Calculated properties

- CsCl-type ZrRh, (110)-oriented surface: r²SCAN work function 3.82 eV
- tungstenite (tungsten(IV) sulfide) in P6₃/mmc, No. 194: r2SCAN+rVV10 volume 18.1 Å³/atom; vs measured: volume 17.68 Å³/atom (diffraction)
- PoO2 in Pbca, (111) surface: r²SCAN (remark: may be polar) surface energy 0.79 J/m2
- indium orthoniobate in C2/m, No. 12, (001)-oriented surface: the study of adsorption in HSE06 (starting from r2SCAN's structures) adsorption energy of OH by HSE06 2.37 eV
- BaLa₂ZnO₅ in Pnma, No. 62: r²SCAN energy of formation -3.04 eV/atom
- Cr₂Ir in Fd3̄m, No. 227, (210)-oriented surface, no spin: r²SCAN surface energy 3.40 J/m2
- Be₇ZnSn₈Sb₁₆ in I4̄, No. 82: r²SCAN density 5.50 g/cm³, energy above competing phases 3 meV/atom, cohesive energy 3.01 eV/atom
- InAsTe₃ in P2₁/m, No. 11, (001)-oriented surface: r2SCAN+rVV10 surface energy 0.17 J/m2
- zircon-type scandium(III) phosphate: r²SCAN net moment 0.00 μB/atom
- Y₁₆Zn₇CrS₃₂ in P4̄3m, No. 215: r2SCANh calculated band gap 1.35 eV
- Ga₃SiCN₃ in Pm, No. 6: QSGW with the vertex band gap by QSGW with the vertex 4.42 eV, least direct gap by QSGW with the vertex 4.42 eV
- layered perovskite distrontium iridium tetroxide, (001)-oriented surface: r²SCAN work function 2.25 eV
- LaPt₂Zn₉ in I4₁/amd, No. 141, (310)-oriented surface: r²SCAN surface energy 1.23 J/m2
- CuAlP₂S₆ in R3, No. 146, scheme: MBD-FI, parts: layers: HSE06+MBD-FI (on r2SCAN+D4's structures, with its gain from restacking) exfoliation energy in HSE06+MBD-FI 13.7 meV/Å²
- Fe₃SnGe₂ in P6/mmm, No. 191: r²SCAN volume 15.7 Å³/atom
- Fe₈Ni in R3̄, No. 148: r²SCAN density 8.04 g/cm³, energy above competing phases 6 meV/atom, cohesive energy 4.70 eV/atom, states at Fermi level 0.47 per eV per atom
- Hf₂Zr₂O in P4/mmm, No. 123, (111)-oriented surface: r²SCAN surface energy 1.88 J/m2
- Ta₂V₂C₃ in R3̄m, No. 166: r²SCAN net moment 0.00 μB/atom
- ZrPdSb in Pnma, No. 62: HSE calculated band gap 0.00 eV
- B20 rhodium monogermanide in P2₁3, No. 198: r²SCAN energy of the cheapest swap of two unlike atoms 2.73 eV
- RuCd₃In₈Sn₄As₁₆ in I4̄m2, No. 119: r2SCAN+rVV10 (remark: the magnetic order is undecided) largest atomic moment 0.22 μB, magnetisation 0.00 T, size of the spin polarisation at Fermi level 0.00 %, lead of parallel spins over the best other order -1 meV per magnetic atom
- SrBi₂ in P2₁/m, No. 11, (011)-oriented surface: r2SCAN+rVV10 work function 4.08 eV
- gallium monophosphide: r²SCAN density 4.12 g/cm³, energy above competing phases -455 meV/atom, cohesive energy 3.64 eV/atom; vs measured: density 4130 kg/m³ (cubic -43m), cohesive energy 3.56 eV per atom (bulk 3D crystal)
- HfSnO4 in Cmmm: HSE calculated least direct gap 4.17 eV